LiNO3 (R-3c) / vdW-DF2 / volume: 10.2 Å3/atom
C15 ZrCo₂ (Fd3̄m), ε_[001] = -0.8%, uniaxial / r2SCAN meta-GGA / volume: 13.3 Å3/atom [lab value: unstrained ZrCo2 (Fd-3m): volume = 13.89 Å³/atom (diffraction)]
ordered Ta₀.₅Nb₀.₅N (P31m) / vdW-DF-cx / volume: 11.4 Å3/atom
TiPdAu₂ (Pmmn) / DFT (PBEsol) / volume: 15.7 Å3/atom
ordered TiSi₀.₅Sn₀.₅ (I4̄m2) / PET-OMat-S (machine-learned potential) / volume: 17.1 Å3/atom
SnPbSi₂CGe₃ (Cm) / r2SCAN meta-GGA / volume: 22.1 Å3/atom
BaLaAu₂Sn₂ (P3̄m1) / TPSS / volume: 28.5 Å3/atom
Zn₂Al (Fm3̄m) / HISS / volume: 18.2 Å3/atom
SrCaPt₃Zn (R3m), ε_[11̄00] = -0.75%, uniaxial / r2SCAN meta-GGA / volume: 19.0 Å3/atom
AgCuCdGeSe₃S (P1) / HSE06 hybrid DFT / volume: 24.1 Å3/atom
ordered GaP₀.₈Sb₀.₂ (I4̄) / r2SCAN meta-GGA / volume: 21.7 Å3/atom
ordered Ge₀.₆₂₅Si₀.₃₇₅ (Cm), under biaxial strain of +1% in the (010) plane / GFN1-xTB (tight binding) / volume: 23.7 Å3/atom
ordered Mg₀.₂₅Cd₀.₂₅Zn₀.₅Se (Pmm2) / PET-OMat-S (machine-learned potential) / volume: 25.9 Å3/atom
HfZrVN₃ (P6₃mc) / r2SCAN meta-GGA / volume: 10.8 Å3/atom
RbK₂Bi (Fm3̄m) / HSE06 hybrid DFT / volume: 41.5 Å3/atom
LiThNSe (R3̄m) / PET-MAD-S 1.6 (machine-learned potential) / volume: 19.0 Å3/atom
Sr₂MoO₅ (C2), pressure: 6 GPa / PET-OMAD-S (machine-learned potential) / volume: 15.5 Å3/atom
CsSnAlF₆ (P1) / AM05 / volume: 17.9 Å3/atom
ordered Si₀.₅Ge₀.₅O₂ (P1) / r2SCAN meta-GGA / volume: 13.0 Å3/atom
NiInCu₂ (I4̄m2) / HSE06 hybrid DFT / volume: 13.6 Å3/atom
Pt3In (R-3m) / MS-PBEl / volume: 15.9 Å3/atom [lab value: Pt3In (Pm-3m): volume = 15.86 Å³/atom (diffraction)]
ordered Hf₀.₅Zr₀.₅PtGa₂ (Amm2), pressure: 12 GPa / DFT (PBEsol) / volume: 15.4 Å3/atom
Zn₂As₂O₇ (C2/m), pressure: 15 GPa / PBEsol0 / volume: 10.5 Å3/atom [lab value: Zn2As2O7 (C2/c) at ambient pressure: volume = 12.13 Å³/atom (240 K, diffraction)]
ordered Si₁.₅Sn₀.₂₅Ge₀.₂₅C (Cm) / r2SCAN meta-GGA / volume: 14.9 Å3/atom